According to r2SCAN, rock-salt lutetium monotelluride has a formation enthalpy of -1.23 eV/atom.
According to r2SCAN, PdSbTe (space group P2_13) has a ρλ figure of merit of 20.5 10⁻¹⁶ Ω m², a ρλ along the best axis of 20.5 10⁻¹⁶ Ω m², a ρλ along the worst axis of 20.5 10⁻¹⁶ Ω m² and a current spin polarization (I_maj − I_min)/(I_maj + I_min) of 0.00 %.
According to r2SCAN, orthoferrite SmFeO3 (remark: 4f moments left out) has a net magnetization μ₀M with unconstrained spin directions of 0.00 T and a m_net per magnetic atom (spins free to rotate) of 0.00 Bohr magnetons.
According to r2SCAN, Mo4Fe4Si7 (space group I4/mmm) has an incompressibility of 211 GPa.
At the rev-vdW-DF2 level, tetradymite (Bi2Te2S) (space group R-3m) shows a V/N of 31.8 Å3/atom. Experimentally, it has a volume of 32.29 Å³/atom (diffraction).
According to rev-vdW-DF2, Bi2SeS2 (space group R-3m) has a V/N of 27.2 Å3/atom.
According to r2SCAN, FeGa6Ge2 (space group P-62m) has a V/N of 16.7 Å3/atom.
At the r2SCAN level, HfCuGe (space group I4/mmm) shows a magnetic moment per atom of 0.00 μB/atom.
According to r2SCAN, the (10-12) surface of nickeline (NiAs) (space group P63/mmc) (no spin) has a work function Φ of 5.05 eV.
At the r2SCAN level, AcNiGa3 (space group I4mm) shows an incompressibility of 86 GPa.
At the r2SCAN level, SrPd2P2 (space group P4/mmm) shows a calculated band gap of 0.00 eV. In experiments on SrPd2P2 (I4/mmm), the band gap is 0 eV (a metal, no gap).
According to r2SCAN, UNi2Ge2 (space group I4/mmm) has a maximum on-site magnetic moment of 2.36 Bohr magnetons, a Js of 0.00 T, an absolute DOS spin polarization at EF of 0.00 % and a ferromagnetic stabilization energy relative to the lowest competing magnetic order of -249 meV per magnetic atom.